crystal; symmetry; measured; theory; mean atomic volume [Å3/atom]
L10 FePt; P4/mmm; volume = 13.70 Å³/atom (diffraction); MACE-MPA-0 (a learned potential that was trained on PBE), at its own relaxed structure and not DFT's; 14.1
RuO2; P42/mnm; volume = 10.46 Å³/atom (diffraction); MACE-MPA-0 (a learned potential that was trained on PBE), at its own relaxed structure and not DFT's; 11.0
BiPS₄; Ibca; volume = 24.13 Å³/atom (diffraction); BLYP; 28.9
B3 BeS; -; -; HSE; 14.4
2-MnP₄; -; volume = 14.61 Å³/atom (diffraction); r2SCAN+rVV10; 14.4
orthorhombic BaI₂; Pnma; volume = 42.18 Å³/atom (diffraction); HSEsol; 40.9
Pd2MnSn; Fm-3m; volume = 16.25 Å³/atom (diffraction); r²SCAN; 16.4
Heusler Ru₂HfSn; -; -; r2SCANh; 16.3